* barite-type barium selenate: HSE06+D3 atomic volume 15.4 A^3/atom; vs experimental value: volume = 15.65 Å³/atom (diffraction)
* orthorhombic Cu1 Hg1 In1 Te3 (C2221, No. 20): r2SCAN atomic volume 31.9 A^3/atom
* tetragonal Ni2 Sb2 Sm1 (P4/nmm, No. 129): r2SCAN atomic volume 19.5 A^3/atom
* hexagonal gadolinium indate: r2SCAN atomic volume 14.4 A^3/atom; vs experimental value: volume = 14.27 Å³/atom (273 K, diffraction)
* trigonal La1 O6 Sb1 Sn1 (P312, No. 149): r2SCAN atomic volume 14.3 A^3/atom
* FeB-type zirconium monogermanide: r2SCAN atomic volume 18.8 A^3/atom
* Th3Hg2C (Pmmn): PBEsol atomic volume 24.1 A^3/atom
* trigonal Co2 Ga2 Ge1 (P-3m1, No. 164): r²SCAN+rVV10 atomic volume 13.2 A^3/atom
* rhombohedral Ca3 Se4 Sn1 (R-3m, No. 166): r2SCAN atomic volume 26.7 A^3/atom
* monoclinic Mg4 O5 Zn1 (C2/m, No. 12): r2SCAN atomic volume 9.3 A^3/atom
* hexagonal Al1 C2 Ta3 (P63/mmc, No. 194): r2SCAN atomic volume 13.2 A^3/atom; vs experimental value: volume = 13.18 Å³/atom (293 K, diffraction)
* monoclinic Ge1 Sc2 Te4 (P2/m, No. 10): r²SCAN+rVV10 atomic volume 29.1 A^3/atom